Simulation summary

Task: estimate the PBEsol result for In2GeSiO7 [Cm] (+1.5% axial strain in the [100] direction).
Answer: atomic volume 12.5 Å³ per atom

Q: What does MS2 give for SnTi2HfO8 [Imm2]?
A: The calculated energy gap is 2.22 eV.

Task: estimate the SevenNet-l3i5+D3(BJ) (machine-learned potential) result for TiSiS4 [P-4m2].
Answer: GH 14.90 GPa, Young's modulus (Voigt–Reuss–Hill average) 37.77 GPa, C11 99.01 GPa, C12 1.78 GPa, C13 8.79 GPa and C33 32.95 GPa

Task: estimate the PET-OMat-S (machine-learned potential) result for W3Ru2Al3 [Pmm2].
Answer: atomic volume 14.9 Å³ per atom

Q: What does HSE03 give for alpha-dilanthanum trisulfide?
A: The calculated Eg (direct) is 1.388 eV.
Measurements on La2S3 (γ, Th3P4-defect structure, I-43d) find an optical gap of 2.9 eV.

Q: What does PBE give for Sn2CGe [R3m]?
A: The E_form is 0.64 eV atom⁻¹.

Task: estimate the LDA result for wurtzite chromium monoselenide.
Answer: calculated energy gap 0.00 eV

Task: estimate the SevenNet-l3i5 (machine-learned potential) result for ordered InGa0.5Al0.5O3 [R3].
Answer: lowest q = 0 optical phonon frequency ν_opt (minus sign if imaginary) 133.8 cm^-1

Q: What does PBE give for YCrFe11 [Imm2]?
A: The total magnetic moment per atom is 1.54 Bohr magnetons per atom.

Q: What does PBE+D3(BJ) give for HfSSe [P3m1] (-2.4% biaxial strain parallel to (0001))?
A: The lattice strain perpendicular to the (0001) planes is 0.871 %.

Q: What does PBEsol give for NbTi2Zr2N5 [C2/m] (-1% biaxial strain parallel to (001))?
A: The atomic volume is 10.4 Å³ per atom.

Q: What does r2SCAN give for FeCu2O2F [P-3m1]?
A: The calculated lowest unoccupied minus highest occupied band energy on the Brillouin-zone sampling grid (can exceed the band gap, 0 if smaller than 0.1 eV) is 0.00 eV.

Task: estimate the Stillinger-Weber (force field) result for Cd7S3Se2Te2 [Imm2].
Answer: bulk modulus K 53 GPa

Task: estimate the HSE06 result for Sr2ScTaO6 [P4/mmm] (on the lattice of Sr2FeTaO6).
Answer: calculated energy gap 2.57 eV

Q: What does MACE-MPA-0+D3(BJ) (machine-learned potential) give for an isolated sheet of ZnCl2 (zinc(II) chloride)?
A: The lowest q = 0 optical phonon frequency ν_opt (minus sign if imaginary) is 104.1 cm^-1.

Task: estimate the MACE-MPA-0 (machine-learned potential) result for AlGaScN3 [Imm2].
Answer: GH 106.7 GPa and Young's modulus (Voigt–Reuss–Hill average) 274.4 GPa

Task: estimate the LAK result for Sc2GaAlN4 [P3m1] (-1% biaxial strain in the (0001) plane).
Answer: calculated Eg (direct) 3.689 eV

Task: estimate the PBEsol result for T′-PdLa2O4 [I4/mmm].
Answer: unit cell dimension a 4.042 Å, lattice parameter c 12.45 Å, density 7.321 g/cc and average nearest-neighbor distance 2.221 Å
As measured, it has a = 4.055, c = 12.62 Å (powder) and a density of 7.177 g/cm³ (powder, X-ray).

Task: estimate the PBEsol result for Heusler SnFeRu2.
Answer: E_form 0.02 eV atom⁻¹

Task: estimate the LAK result for Ni2RuSi6 [Immm] (remark: doubtful: it includes the strain energy of another functional's geometry).
Answer: E_form -0.24 eV atom⁻¹

Q: What does rev-vdW-DF2 give for SnHfS2Se2 [P3m1] (-1% biaxial strain parallel to (0001))?
A: The total energy per atom referenced to zero strain is 2.262 meV per atom and the avg. in-plane stress (+ = tension) is -1.469 GPa.

Task: estimate the PET-OMat-S (machine-learned potential) result for AlGa2In3N6 [P3m1] (-3% axial strain in the [11-20] direction).
Answer: total energy per atom referenced to zero strain 7.794 meV per atom and σ (uniaxial, tension positive) -6.178 GPa

Task: estimate the PBEsol result for Ga2InN2Sb [Imm2].
Answer: density of electronic states g(E) within roughly 0.2 eV on either side of the Fermi level 0.174 states/eV per atom

Task: estimate the PBE+U result for Ir3Gd2Si5 [Ibam].
Answer: E_form -0.96 eV atom⁻¹

Task: estimate the HSE06 result for ordered Zr0.5Hf0.5O2 [Pnc2] (cell parameters taken from ZrTiO4).
Answer: calculated energy gap 6.27 eV

Task: estimate the rVV10 result for ordered Hg0.5Zn0.5SnS2 [P4/nmm].
Answer: atomic volume 25.2 Å³ per atom

Q: What does r2SCAN give for SrC2N2S2 [C2/c] (-3% biaxial strain parallel to (001))?
A: The atomic volume is 18.4 Å³ per atom.
Experiment gives unstrained SrC2N2S2 (C2/c) a volume of 19.12 Å³/atom (diffraction).

Q: What does LDA give for CdCl2 (cadmium dichloride) [R-3m] (-1.5% axial strain in the [1-100] direction)?
A: The atomic volume is 23.0 Å³ per atom.
In the lab, unstrained CdCl2 (R-3m) shows a volume of 24.94 Å³/atom (diffraction).

Task: estimate the r2SCAN result for PtCoFe2 [Amm2] ([001] axis strained by +3%, remaining dimensions unchanged).
Answer: total magnetic moment per atom 2.07 Bohr magnetons per atom

Q: What does r2SCAN give for Cs3Bi (tricesium bismuthide) [Fm-3m]?
A: The hole effective mass mh* harmonically averaged over directions is 0.779 m_e.

Q: What does PBEsol give for PdPtV6 [Pm-3] (+1.5% biaxial strain parallel to (001))?
A: The density of electronic states g(E) within roughly 0.2 eV on either side of the Fermi level is 1.415 states/eV per atom, the total energy per atom referenced to zero strain is 7.899 meV per atom and the avg. in-plane stress (+ = tension) is 6.329 GPa.

Q: What does PBE give for PbLiN [P4_2/mmc] (at 4.5 gigapascals) (remark: without LO-TO splitting)?
A: The ω_max(Γ) is 811 cm^-1.